Computed values

According to HSE06 hybrid DFT, Zr2BaAs2 in I4/mmm has a density of states within about 0.2 eV of the Fermi energy of 0.590 states/eV per atom.
At the rev-vdW-DF2 level, Sb2S2Te in C2/m shows a density of 5.231 g/cc, a nearest-neighbor distance averaged over all atoms of 2.784 Å, a lattice constant a of 20.76 Å, a lattice parameter b of 4.038 Å, a unit cell dimension c of 7.001 Å and a β (conventional cell) of 109.7 deg.
At the HSE06 hybrid DFT level, Rh4As4SeS3 in Cm (remark: doubtful: it includes the strain energy of another functional's geometry) shows an excess enthalpy over a mechanical mixture of Pmn21 RhAsS and Pmn21 RhAsSe of 7.985 meV per atom.
At the DFT (PBEsol) level, CuCo2Ti3 in P-3m1 shows a magnetic moment of 0.14 μ_B/atom.
At the DFT (PBEsol) level, OsCs2O2F4 in C2/m (uniaxial strain ∥ [001]: -1.2%) shows a mean atomic volume of 18.5 Å³ per atom.
According to r2SCAN meta-GGA, Ti3MnFe2 in P4/mmm (at 4 GPa) (remark: without LO-TO splitting) has a highest phonon wavenumber at q = 0 (without LO–TO splitting) of 384 cm-1.
According to PET-OMAD-S (machine-learned potential), TiHf3CN3 in Pmm2 has a bulk modulus of 244 GPa.
According to DFT (PBEsol), AlMg6Ge in P4/mmm has a density of states within about 0.2 eV of the Fermi energy of 0.420 states/eV per atom.
According to MS2, AlTiIrW in F-43m has a mean atomic volume of 14.8 Å³ per atom.
According to HSE03, In3Ti4 in P6/mmm has a softest optical mode frequency at q = 0 (negative if unstable) of 58.27 cm-1.
At the DFT-LDA level, Al2Ga2P2BiSb in Pmm2 shows a density of states within about 0.2 eV of the Fermi energy of 0.029 states/eV per atom, a Hill shear modulus of 37.99 GPa, an E_VRH of 95.69 GPa, an isotropic Poisson ratio (VRH) of 0.260, a polycrystalline P-wave velocity of 4.826 km s⁻¹ and a polycrystalline transverse sound velocity of 2.750 km s⁻¹.
According to SCAN+rVV10, Ge4SnSSe4 in R3m (uniaxial [1-100] strain of +2.25%, laterally clamped) has a theoretical Eg^dir of 0.578 eV.
At the r2SCAN meta-GGA level, inverse spinel dicadmium stannate in Imma shows a ΔE (vs. Pbam phase) of 27.77 meV per atom.
At the HSE06 hybrid DFT level, indium monobismuthide in P4/nmm (+1.6% (001) biaxial strain) shows a softest optical mode frequency at q = 0 (negative if unstable) of 40.89 cm-1.
At the SevenNet-l3i5 (machine-learned potential) level, Al3Ga2P3Sb2 in R3m shows a softest optical mode frequency at q = 0 (negative if unstable) of 43.25 cm-1.
At the SevenNet-0 (machine-learned potential) level, Ni4AgW in F-43m shows a softest optical mode frequency at q = 0 (negative if unstable) of 46.33 cm-1.
According to r2SCAN meta-GGA, Sr4BaTe5 in C2/m (remark: doubtful) has a CBM effective mass of 0.37 m₀.
According to MACE-MPA-0 (machine-learned potential), PtNb in Amm2 has an E_f of -0.50 eV/atom.
According to Hartree-Fock, Mg4STe3 in P3m1 has a theoretical Eg^dir of 8.170 eV.
According to r2SCAN meta-GGA, zinc-blende SiGe (-1% (110) biaxial strain) has a total energy per atom referenced to zero strain of 2.868 meV per atom and an average of the two in-plane principal stresses (tension taken as positive) of -2.061 GPa.
According to r2SCAN meta-GGA, Li5NaCl3Br3 in P1 has a CBM effective mass of 0.47 m₀.
At the DFT (PBEsol) level, GaHf2Sb3 in P-4m2 (pressurized to 4.5 GPa) shows a softest optical mode frequency at q = 0 (negative if unstable) of 83.77 cm-1.
According to HSE06 hybrid DFT, Ga2Ti4VTa in I4/mmm (remark: doubtful) has a mean atomic volume of 16.2 Å³ per atom.
According to HSE06 hybrid DFT, B2NP in Pmn21 (pressurized to 3 GPa) has a theoretical Eg^dir of 1.644 eV.
At the HISS level, TiPtS2Se2 in P-3m1 (at 3 GPa) (remark: doubtful) shows a theoretical Eg^dir of 0.911 eV.
At the HSE06+D3(BJ) level, IrCrTe in Cmcm (remark: without LO-TO splitting) shows a highest phonon wavenumber at q = 0 (without LO–TO splitting) of 381 cm-1.
At the r2SCAN meta-GGA level, MoTa7 in Cmmm ((010) plane strained biaxially by -2.4%, remaining dimensions unchanged) (remark: without LO-TO splitting) shows a highest phonon wavenumber at q = 0 (without LO–TO splitting) of 218 cm-1.
At the DFT (PBEsol) level, B5N3PAs in Imm2 ([001]–[100] shear strain: +0.75%) shows a total energy per atom referenced to zero strain of 0.353 meV per atom and a shear stress of 1.828 GPa.
At the HSE06 hybrid DFT level, cubic vacancy-ordered double perovskite rubidium hexaiodotellurate(IV) shows a mean atomic volume of 46.0 Å³ per atom.
According to HSE06 hybrid DFT, TlFrI2 in R-3m has a mean atomic volume of 53.2 Å³ per atom.
At the r2SCAN meta-GGA level, TiAl2 in Cmmm (-2% biaxial strain in the (100) plane) shows a density of states within about 0.2 eV of the Fermi energy of 0.412 states/eV per atom, a total energy per atom referenced to zero strain of 9.871 meV per atom and an average of the two in-plane principal stresses (tension taken as positive) of -5.244 GPa.
According to r2SCAN meta-GGA, elemental gallium in Cmcm has a lattice constant a of 2.787 Å, a lattice parameter b of 7.824 Å, a unit cell dimension c of 3.328 Å, a density of 6.381 g/cc and a nearest-neighbor distance averaged over all atoms of 2.689 Å. Experiment gives it a = 2.9, b = 8.13, c = 3.17 Å (257 K, diffraction, on the paper's own axes). Experiment gives Ga (face-centred orthorhombic, Cmce) a density of 5.91 g/cm³ (293 K).